DFT results

Calculations on Ti2MoNi [P4/mmm, tetragonal] with SevenNet-l3i5 (machine-learned potential) yield a lowest zone-centre optic mode frequency (negative when imaginary) of 126.0 cm⁻¹.
With HSE06, we obtain for the (010) surface of LiFePb2O6 [C2/c] (7.9 Å film) (remark: not the ground state; doubtful: it includes the strain energy of another functional's geometry) a surface formation energy of 1.24 J/m².
Calculations on a (001) slab of Sc4FeTe [C2/c, monoclinic] (10.1 Å thick film) with r²SCAN yield a surface formation energy of 1.35 J/m².
With MACE-MPA-0 (machine-learned potential), we obtain for Sr2SiO4 [Fddd, orthorhombic] a θD from the mean sound velocity of 391.9 K.
Calculations on the (110) surface of AuSn4Sb3 [Pmn21] (12.0 Å film) with PBEsol yield a surface formation energy of 0.39 J/m².
Calculations on the Pd(Au) defect (next to 3 Au) in Ba2Au3Ge [Pmm2, orthorhombic] (dopant: Pd, 16.7%) with WC yield a DOS within ~0.4 eV of EF of 0.522 states/eV per atom.
Calculations on a (001) slab of HgPb2Br4 [C2/m, monoclinic] (21.7 Å thick film) with PBEsol+D3 (remark: doubtful: it includes the strain energy of another functional's geometry) yield a surface formation energy of 0.30 J/m².
With HSE06, we obtain for a (100) slab of YIrSi3 [I4mm, tetragonal] (4.2 Å thick film) a calculated bandgap of 0.00 eV.
With r²SCAN, we obtain for a (110) slab of FeAuSb4 [P2/m, monoclinic] (9.4 Å thick film) a vacuum work function of 4.61 eV.
Calculations on a (110) slab of TiTa8 [I4/mmm, tetragonal] (13.9 Å thick film) with EAM (force field) yield a surface formation energy of 2.08 J/m².
Calculations on the (100) surface of BaMg2AuAg [I4mm] (6.7 Å film) with r²SCAN+SOC yield a surface formation energy of 0.73 J/m².
With rMS-RPBEl, we obtain for a (100) slab of BaMnRuP2 [I-4m2, tetragonal] (3.9 Å thick film) a DOS within ~0.2 eV of EF of 0.528 states/eV per atom, a near-EF spin polarization of 24.84 % and a maximum spin magnetic moment on a single atom of 3.489 μB.
Calculations on a (010) slab of LaY5Sb6 [C2/m, monoclinic] (13.1 Å thick film) with PET-MAD-S 1.6 (machine-learned potential) yield a surface formation energy of 1.13 J/m².
With PET-MAD-S 1.6 (machine-learned potential), we obtain for KLaSSe [R3m] a GH of 22.27 GPa, an E_VRH of 55.45 GPa, a second-order elastic constant C11 of 75.38 GPa, a second-order elastic constant C12 of 23.82 GPa, a second-order elastic constant C13 of 20.95 GPa and a second-order elastic constant C33 of 50.41 GPa.
With HSE06, we obtain for a (100) slab of AgIn2Sn2 [I4mm, tetragonal] (13.0 Å thick film) a vacuum work function of 4.01 eV.
Calculations on a (100) film of Pt4Ni4Ga (film thickness ~8 Å, plane indexed on the ordered lattice, Au replacing the outermost Ni atoms) with MS1 yield a calculated bandgap of 0.00 eV.
Calculations on Zr2ScRhCu2Al3 [Amm2, orthorhombic] with PBEsol (remark: doubtful: the average over energy may be far from the value at the Fermi level itself, and can even change the other way) yield a DOS within ~0.4 eV of EF of 0.796 states/eV per atom.
Calculations on the Ag(Ir) defect in IrGa4Al [I4/mcm, tetragonal] (dopant: Ag, 12.5%) with HSE06 yield a DOS within ~0.4 eV of EF of 0.257 states/eV per atom.
With LDA, we obtain for CoSbTe [P21/c, monoclinic] (remark: doubtful: the average over energy may be far from the value at the Fermi level itself, and can even change the other way) a DOS within ~0.4 eV of EF of 0.372 states/eV per atom.
Calculations on a (110) slab of ScNbO4 [C2/m, monoclinic] (7.4 Å thick film) with HSE06 yield a calculated bandgap of 5.31 eV. When ScNbO4 (P2/c) is measured, the optical gap is 4.8 eV (from a fit with excitons, not a Tauc plot, at room temperature, by diffuse reflectance, on a powder).
With LDA, we obtain for BSe [P-3m1] a hole effective mass mh* harmonically averaged over directions of 0.555 m0.
Calculations on the (100) surface of BaZnAlSi2 [I-4m2] (4.4 Å film) with MS0 (remark: doubtful: it includes the strain energy of another functional's geometry) yield a surface formation energy of 0.71 J/m².
With r²SCAN, we obtain for a (100) slab of Cr3Rh4 [C2/m, monoclinic] (8.2 Å thick film) (remark: doubtful) a net magnetic moment μ of 0.51 μB/atom.
Calculations on Cs2BaI4 [C2/m, monoclinic] with PBEsol yield a polycrystalline shear wave velocity of 1.054 km/s and a θD from the mean sound velocity of 94.88 K.
Calculations on a (010) slab of Hf5C4N [Immm, orthorhombic] (6.9 Å thick film) with PBEsol yield a DOS within ~0.2 eV of EF of 0.166 states/eV per atom.
Calculations on YbAl2Ge2 [P-3m1, trigonal] with r²SCAN+SOC yield a mean atomic volume of 20.7 A^3/atom. Measurements on YbAl2Ge2 (P-3m1) find a volume of 21.34 Å³/atom (293 K, diffraction).
Calculations on a neutral Sn vacancy in SnSi4C [Imm2] (30-atom cell) with PBEsol yield a DOS within ~0.4 eV of EF of 0.219 states/eV per atom.
With HSE06, we obtain for elpasolite K2NaCrF6 a formation energy of -3.06 eV per atom.
With SevenNet-l3i5 (machine-learned potential), we obtain for the neutral V(Sn) defect (site 3 of 3) in InAuNiSn [P3m1, trigonal] (36-atom host supercell, chemical potentials taken from the elemental phases) a formation enthalpy of 1.45 eV.
Calculations on Ca2NBr [R-3m] with PBEsol yield a calculated direct gap Eg,dir of 2.329 eV.
With r²SCAN, we obtain for the Mg(Nb) defect (11-fold site) in Nb5Si3 [Fmmm, orthorhombic] (1 out of 20) a DOS within ~0.4 eV of EF of 0.360 states/eV per atom.
With N12, we obtain for YTi2Ni9 [R-3m, rhombohedral] a mean atomic volume of 12.5 A^3/atom.